First-principles data

hexagonal SrO (strontium monoxide) (No. 194) was studied in r2SCAN, where its electronic dielectric constant equals 3.57, its minimum optical phonon frequency at q = 0 equals 68 cm^-1, its frequency of the highest optical mode at the Γ point (LO–TO splitting included) equals 478 cm^-1 and its average frequency ω_avg of the polar lattice vibrations equals 227 cm^-1. When SrO (Fm-3m) is measured, the electronic permittivity is 3.46.
monoclinic SnBrF (No. 4) was studied in r2SCAN, where its electronic dielectric constant equals 4.67.